When TmLuO4 in No. 2 is calculated with r2SCAN+rVV10, the density is 8.11 g/cm³ and the energy above competing phases is 135 meV/atom.

When CsLa7Al4Si4As2Te2 in R-3m is calculated with r2SCAN+rVV10, the surface energy of the lowest termination of the easiest face is 0.50 J/m².

We ran r²SCAN on the (10-1) surface of VReSi4 in C2/m and found that its work function is 5.01 eV.

When the PdRaSi(2 1 0) surface in No. 198 is calculated with r²SCAN, the surface energy is 0.81 J/m2.

When CrMo4Ge3 in No. 140 is calculated with r²SCAN, the density is 9.22 g/cm³, the energy above competing phases is 21 meV/atom, the cohesive energy is 4.82 eV/atom and the states at Fermi level is 0.50 per eV per atom.

When NaSbTe3O12·H2O in P1 is calculated with the study of doping limits (r2SCAN, against HSE06's band edges), the n-type doping limit below the conduction-band bottom is -0.94 eV.

When Pd7PtIn2Al2 in Pm is calculated with r2SCAN+rVV10, the density is 11.06 g/cm³, the energy above competing phases is 20 meV/atom, the cohesive energy is 4.87 eV/atom and the states at Fermi level is 0.40 per eV per atom.

When Pt3Zn10O16 in No. 47 is calculated with HSE, the calculated least direct gap is 2.87 eV and the density is 7.80 g/cm³.

We ran r2SCANh on Ag15Pd2Ir15S32 in Pm and found that its calculated band gap is 0.82 eV.

When the Nb4CN3(40-41) surface in No. 187 is calculated with r²SCAN, the surface energy is 2.78 J/m2.

We ran r²SCAN on Sc3O in No. 164 (remark: the magnetic order is undecided) and found that its net moment is 0.45 μB/atom.

When the (110) surface of Na2InGaTe4 in I-42m is calculated with r2SCAN+rVV10 (remark: may be polar), the surface energy is 0.68 J/m2.

We ran r²SCAN on A15 SnZr3 and found that its volume is 22.4 Å³/atom. When SnZr3 (Pm-3n) is measured, the volume is 22.31 Å³/atom (diffraction).

When a neutral Pt vacancy in NbPtAl in F-43m is calculated with r²SCAN, the change of the net moment by a vacancy is 0.00 μB.

We ran r²SCAN on the AlFe6Ge(11-20) surface in No. 187 and found that its surface energy is 1.97 J/m2.

When LuV6S8 in P-3m1 is calculated with r²SCAN, the energy of formation is -1.45 eV/atom.

When Cu19O10 in P2/m is calculated with r2SCAN+U+rVV10, the lead of parallel spins over the best other order is -7 meV per magnetic atom.

We ran GGA-PBEsol on WTaB2 in No. 12 and found that its shear modulus is 210 GPa and its Young's modulus is 521 GPa.

We ran HSE on IrSnI5 in No. 4 and found that its calculated least direct gap is 2.49 eV.

We ran band alignment in G0W0 (on r2SCAN's bands) on the (001) surface of RbPb2I4Br in C2/m (remark: about 1.5 eV more on a face of like energy) and found that its ionisation energy by G0W0 is 6.28 eV, its electron affinity by G0W0 is 2.85 eV and its margin for making oxygen at pH 7 by G0W0 is 1.03 eV.

We ran r2SCAN+rVV10 on ordered Mg0.5Cd0.5Se0.5S0.5 in No. 156 and found that its volume is 25.4 Å³/atom.

We ran r²SCAN on the Cu2CoTi(2 0 1) surface in No. 59 and found that its surface energy is 2.01 J/m2.

When Sr23SiO24 in Pm is calculated with r²SCAN, the volume is 17.1 Å³/atom.

When the VAl23Te14S22(0 1 0) surface in No. 1 is calculated with r2SCAN+rVV10, the surface energy is 0.50 J/m2.

We ran the study of a defect (r2SCAN, against HSE06's band edges, with one trapped carrier's self-interaction removed) on a hydrogen interstitial (H_i) in huanzalaite (WMgO4) and found that its defect's formation energy in mid-gap, under the growth that favours it is -0.17 eV.

When Al2FeWSi2 in No. 22 is calculated with r²SCAN, the volume is 13.2 Å³/atom.

When Ni6AsSe2 in No. 189 is calculated with GGA-PBEsol, the net moment is 0.00 μB/atom.

We ran r²SCAN on Nb4Ta26CsS4 in No. 123 and found that its energy of formation is -0.30 eV/atom.

When the (101) surface of Na2ZnTiS4 in I-4 is calculated with r²SCAN (remark: perhaps lowered by a distortion), the surface energy is 0.38 J/m2.

We ran SCAN on anti-CdI2-type Ag2F and found that its volume is 14.7 Å³/atom. Measurements on it find a volume of 14.56 Å³/atom (diffraction).

We ran r²SCAN on the (10-2) surface of FeCoSi2 in P21 and found that its work function is 4.63 eV.

When Se4O7 in No. 4 is calculated with r²SCAN, the energy of formation is -0.60 eV/atom.